Computed values

gamma-elemental iron, under uniaxial strain of -0.5% in the [110] direction; DFT-PBEsol; average volume per atom 10 Å^3/atom; vs expt.: unstrained Fe (Fm-3m): volume 11.58 Å³/atom (diffraction)
BaHSeI (space group P63mc); DFT-PBEsol; average volume per atom 34 Å^3/atom
monoclinic C13H11Br2N2Sb (space group Cm, no. 8); DFT-r2SCAN; average volume per atom 13 Å^3/atom; vs expt.: volume 12.23 Å³/atom (120 K, diffraction)
KAsN2 (space group Fd-3m); WC; average volume per atom 17 Å^3/atom
Fe2NiRhGe8 (space group Immm); SevenNet-l3i5 (machine-learned potential); average volume per atom 18 Å^3/atom
orthorhombic Zn2NiIr2OsTa2 (space group C222, no. 21), at 5 GPa; MACE-MPA-0 (machine-learned potential); average volume per atom 14 Å^3/atom
orthorhombic Pt4RhV3 (space group Amm2, no. 38), at 8 GPa; PET-OMat-S (machine-learned potential); average volume per atom 14 Å^3/atom
tetragonal strontium molybdate(VI) (space group I4/mcm, no. 140); PET-OMat-S (machine-learned potential); average volume per atom 15 Å^3/atom; vs expt.: SrMoO4 (I41/a): volume 14.55 Å³/atom (diffraction)
hexagonal Al6MnSi2 (space group P-62m, no. 189); DFT (LDA); average volume per atom 15 Å^3/atom
orthorhombic Au2NiCo3Mn2N (space group Fmm2, no. 42), -2.25% biaxial strain parallel to (001); MACE-MPA-0 (machine-learned potential); average volume per atom 12 Å^3/atom
orthorhombic ordered Cd0.5Hg0.5S (space group Pna21, no. 33), +1.5% biaxial strain parallel to (001); PET-OMat-S (machine-learned potential); average volume per atom 27 Å^3/atom
rhombohedral C3H12GaN (space group R3m, no. 160), at 4 GPa; HSE06+D3; average volume per atom 8 Å^3/atom; vs expt.: C3H12GaN (R3m) at ambient pressure: volume 9.78 Å³/atom (150 K, diffraction)
CuAgAs2N4 (space group I-4); DFT-PBEsol; average volume per atom 12 Å^3/atom
tetragonal Al3FeRu4 (space group P4/mmm, no. 123); mBEEF; average volume per atom 13 Å^3/atom
Ca2Rh3Zn (space group R-3m), -1% uniaxial strain along [0001]; DFT-r2SCAN; average volume per atom 18 Å^3/atom
La4Ni6Au2SiGe7 (space group I-42m); DFT-PBEsol; average volume per atom 17 Å^3/atom
orthorhombic AlCuAu2Te4 (space group Aem2, no. 39); DFT-r2SCAN; average volume per atom 29 Å^3/atom
monoclinic Pd2SnSeS2 (space group C2/m, no. 12); DFT-r2SCAN; average volume per atom 21 Å^3/atom
trigonal Pt2RhCo5 (space group P3m1, no. 156); MACE-MPA-0 (machine-learned potential); average volume per atom 13 Å^3/atom
rhombohedral HfAl2BaO6 (space group R-3, no. 148); vdW-DF2; average volume per atom 15 Å^3/atom
monoclinic TiZrSe3Te (space group Cm, no. 8), -1% biaxial strain parallel to (100); r2SCAN+rVV10; average volume per atom 25 Å^3/atom
trigonal AlGaPAs (space group P3m1, no. 156); BEEF-vdW; average volume per atom 22 Å^3/atom
cubic ordered W0.25Mo0.75 (space group Fm-3m, no. 225), at 5 GPa; optB88-vdW; average volume per atom 16 Å^3/atom
Ca3Ga2O6 (space group I4/mmm), +2% uniaxial strain along [100]; DFT-PBEsol; average volume per atom 12 Å^3/atom
ZrNbCu2Sn4 (space group Cmm2), Cmm2 order; SevenNet-0 (machine-learned potential); average volume per atom 20 Å^3/atom
hexagonal PbPt2Y (space group P63/mmc, no. 194); rMS-RPBEl; average volume per atom 21 Å^3/atom
orthorhombic CuCo2NbTi (space group Ama2, no. 40); DFT-HSE06; average volume per atom 13 Å^3/atom
Ba2IrO6 (space group Fm-3m), +1.5% biaxial strain in the (110) plane; DFT-HSE06; average volume per atom 15 Å^3/atom
tetragonal Cu3Au5 (space group I4mm, no. 107), at 2 GPa; DFT-HSE06; average volume per atom 15 Å^3/atom
monoclinic C2H12Ga2N2 (space group P21/c, no. 14), at 4 GPa; r2SCAN+D3(BJ); average volume per atom 8 Å^3/atom
MnCo15 (space group Pm-3m); vdW-DF2; average volume per atom 12 Å^3/atom
orthorhombic Cu4Pd4La3 (space group Immm, no. 71); SevenNet-0 (machine-learned potential); average volume per atom 20 Å^3/atom